formula, space group, method, remark, V/N [Å^3/atom], measured
Al3Ni2Rh, P4/mmm, r²SCAN+rVV10, -, 12.2, -
AlCdZnAgS4, I-4, PBEsol, -, 21.2, -
Zr2Hf6Ti, Amm2, OFR2, -, 21.2, -
FePdTe2, P-3m1, LDA, doubtful, 19.1, -
CaBa3, P-6m2, CHGNet 0.3.0 (machine-learned potential), -, 58.4, -
Po3Bi2, R-3m, rev-vdW-DF2, -, 36.9, -
BaUTe4, C2/m, PBEsol, -, 32.7, -
ZnMgCdO3, Cmc21, MACE-MPA-0 (machine-learned potential), -, 13.6, -
PtTiS4, I41md, PBEsol, -, 18.6, -
Au4Cs2AsP, Amm2, MACE-MPA-0+D3(BJ) (machine-learned potential), -, 32.4, -
Ga2CuSc2, P4/mbm, r2SCAN, -, 17.7, -
CdS, Pmmn, Stillinger-Weber (force field), -, 29.3, CdS (F-43m): volume = 24.81 Å³/atom (diffraction)
Ir2Ru2La2As3P, C2, rVV10+SOC, -, 19.8, -
HgBe2CdTe4, I-4, WC, -, 27.6, -
B1 FeO, -, r2SCAN, -, 9.7, "volume = 10.12 Å³/atom (298 K, diffraction)"
CsCl-type AlPt, -, LDA, -, 14.1, -